Calculated properties

Within rVV10, FeGe2C6P6 in P-31m is found to have a Debye temperature derived from elastic moduli of 261.2 K.
Within PBEsol, SrCaS4 in C2/m is found to have a Debye temperature derived from elastic moduli of 234.0 K.
Within PET-OMAD-S+D3(BJ) (machine-learned potential), Ga2SbP in Pmc21 is found to have a Debye temperature derived from elastic moduli of 302.7 K.
BaPd2Cd in Pmmn, no. 59 was studied in PBEsol, where its Debye temperature derived from elastic moduli equals 177.4 K.
Within MACE-MPA-0 (machine-learned potential), ordered Ga0.2Al0.8As in I-4m2, no. 119 is found to have a Debye temperature derived from elastic moduli of 347.1 K.
Within PBEsol, RbGdSeS in P2/m (on the lattice of CsGdSeS) is found to have a Debye temperature derived from elastic moduli of 217.2 K.
Within WC, Na2InAlTe4 in I-4 is found to have a Debye temperature derived from elastic moduli of 123.4 K.
LiNbCl6 in R-3, no. 148 was studied in vdW-DF-cx, where its Debye temperature derived from elastic moduli equals 262.0 K.
Ga2In4AsSb5 in Pmm2, no. 25 was studied in MACE-MPA-0 (machine-learned potential), where its Debye temperature derived from elastic moduli equals 199.9 K.
BeZn6Se7 in R3m, no. 160 was studied in HSE06, where its Debye temperature derived from elastic moduli equals 290.9 K.
Within r2SCAN, Cr2AlC in R3m, no. 160 is found to have a Debye temperature derived from elastic moduli of 769.4 K. As measured, Cr2AlC (P63/mmc) has a Debye temperature of 644 K (polycrystal, from elastic constants, ultrasonic speeds of sound).
ordered In0.875Al0.125As0.25Sb0.75 in Pm, no. 6 was studied in PET-MAD-S 1.6 (machine-learned potential), where its Debye temperature derived from elastic moduli equals 212.2 K.
Zr2CrTi2Mn in Cmcm, no. 63 was studied in r2SCAN, where its Debye temperature derived from elastic moduli equals 295.6 K.
Within PBEsol, YC2 in C2/m, no. 12 is found to have a Debye temperature derived from elastic moduli of 473.2 K.
Within PBEsol, BaLaAgS3 in Cmcm is found to have a Debye temperature derived from elastic moduli of 184.2 K.
Within vdW-DF2, IrGe in Pnma, no. 62 is found to have a Debye temperature derived from elastic moduli of 262.6 K. Experimentally, it has a Debye temperature of 160 K (polycrystal, calorimetric, T^3 term of normal-state low-temperature heat capacity).
Within r2SCAN, ordered NaIn0.5Al0.5Se2 in I-4, no. 82 is found to have a Debye temperature derived from elastic moduli of 174.2 K.
HfWTi2Si4 in Pmm2, no. 25 was studied in HISS, where its Debye temperature derived from elastic moduli equals 438.2 K.
CaSiOSe2 in P212121, no. 19 was studied in PBEsol, where its Debye temperature derived from elastic moduli equals 295.2 K.
NbIr2Co in P4/mmm, no. 123 was studied in r2SCAN, where its Debye temperature derived from elastic moduli equals 466.4 K.
Within r2SCAN, ZnGaSnSb3 in Imm2 is found to have a Debye temperature derived from elastic moduli of 236.9 K.
Sc2YS in R-3m, no. 166 was studied in PBEsol, where its Debye temperature derived from elastic moduli equals 316.3 K.
Within PET-OMat-S (machine-learned potential), ordered In0.125Al0.875As0.875P0.125 in Cm, no. 8 is found to have a Debye temperature derived from elastic moduli of 367.4 K.
TlSbF6 in R-3m, no. 166 (C2/m symmetry prior to optimization) was studied in LDA, where its Debye temperature derived from elastic moduli equals 184.1 K.
Within HSE06, BaLa2Co in R-3m is found to have a Debye temperature derived from elastic moduli of 116.7 K.
Within PBEsol, Ru3Pt2Ni in C2/m is found to have a Debye temperature derived from elastic moduli of 452.9 K.
LaPdCuZn in R3m, no. 160 was studied in HSE06, where its Debye temperature derived from elastic moduli equals 236.4 K.
Al6AsSb5 in Pmm2, no. 25 was studied in PET-OMat-S (machine-learned potential), where its Debye temperature derived from elastic moduli equals 291.0 K.
Sb4N6O in Pnnm was studied in PBEsol, where its Debye temperature derived from elastic moduli equals 265.8 K.
Ta5Mo3N8 in Amm2, no. 38 was studied in r2SCAN, where its Debye temperature derived from elastic moduli equals 584.7 K.
Within PBEsol, CeNF in R-3m, no. 166 is found to have a Debye temperature derived from elastic moduli of 417.8 K.
Within PBEsol, ordered SrAuIn0.5Ga2.5 in C2, no. 5 is found to have a Debye temperature derived from elastic moduli of 230.0 K.